Calculations on post-perovskite magnesium metagermanate (-1% (001) biaxial strain) with PBEsol yield a calculated electronic band gap of 2.88 eV. In the lab, unstrained MgGeO3 (Pbca) shows an optical gap of 5.68 eV (polycrystal, 295 K, diffuse reflectance).
Calculations on C10H6As4S4 [Fmmm, #69] with HSE06+D3(BJ) yield a calculated direct band gap of 0.540 eV.
With HSE06, we obtain for RhCo3Ni2Ga6 [I4/mmm] (+3% biaxial strain in the (110) plane, other dimensions held) a calculated electronic band gap of 0.00 eV.
With r2SCAN, we obtain for Zr2Ag2In3Sn [Fmmm, #69] a DOS within ~0.2 eV of EF of 0.338 states/eV per atom.